Calculated properties

rhombohedral Co₃RuTa₂ [R3̄m, rhombohedral] by DFT-PBEsol (remark: doubtful: the cell and its end members may not have kept one structure) -> TaCo₂–TaRu₂ mixing energy (Fd3̄m endmembers as reference) -3.624 meV atom⁻¹
rhombohedral In₃Te₄ [R3̄m, rhombohedral], Sb-on-In substitution (site 1 of 2), 1 in 12 by DFT-HSE06 (remark: doubtful: it includes the strain energy of another functional's geometry) -> substitutional energy 0.9 eV
Na2CrO4 [I-42m] by DFT-r2SCAN -> volume 17 Å^3/atom; vs experiment: Na2CrO4 (Cmcm): volume 13.84 Å³/atom (diffraction)
orthorhombic K₂PtSb₂ [Cmcm, orthorhombic], (010)-oriented surface, 14.5 Å film by DFT-HSE06 -> E_vac − E_CBM 1.8 eV
cubic Co₃Rh [Pm3̄m, cubic] by BLYP (remark: doubtful: it includes the strain energy of another functional's geometry) -> ΔEf 0.1 eV/atom
MgNiSi [P4/nmm] by PET-OMat-S (machine-learned potential) -> compression modulus 89 GPa
orthorhombic CoGeV [Pnma, orthorhombic] by BEEF-vdW -> calculated VBM–CBM gap 0.0 eV
orthorhombic Cd₂S₃SeZn₂ [Fmm2, orthorhombic], Cl-on-S substitution (site 2 of 2), 1 in 12 by DFT (LDA) (remark: doubtful: it includes the strain energy of another functional's geometry) -> substitutional energy 0.9 eV
orthorhombic Al₂Ga₂MgO₈Zn [Imm2, orthorhombic] by DFT-PBEsol (remark: doubtful) -> hole effective mass mh* harmonically averaged over directions 1.971 m_0
monoclinic Bi₂Ni₃Te₂ [C2/m, monoclinic], (001)-oriented surface, 11.5 Å film by DFT-r2SCAN -> electron work function 4.4 eV
tetragonal CuNiTe [P4/nmm, tetragonal], (001)-oriented surface, 17.3 Å film by HSE03 -> electronic density of states near the Fermi level (within about 0.2 eV) 0.399 states/eV per atom
orthorhombic GaN₅Sc₄ [Immm, orthorhombic], (010)-oriented surface, 4.5 Å film by MACE-MPA-0+D3(BJ) (machine-learned potential) -> surface energy per unit area 1.6 J/m^2